compound; space group; lab value; functional; result
La3 Po4; #65; -; r2SCAN; formation energy per atom -1.54 eV per atom
γ-LiFeO₂; #141; LiFeO2 (disordered rock salt, Fm-3m): bulk modulus = 152.8 GPa (300 K, synchrotron powder XRD); a learned potential, Reuss's bound at 300 K, on a structure that the potential relaxed and DFT didn't; MLFF Reuss bound on the bulk modulus at room temperature 123.2 GPa
Hf1 Ir2 Zn1; #225; -; r2SCAN; bulk resistivity at room temperature 8.4 uOhm cm
BiGa2Se4; P4/nnc; -; r2SCAN; electronic dielectric constant 8.00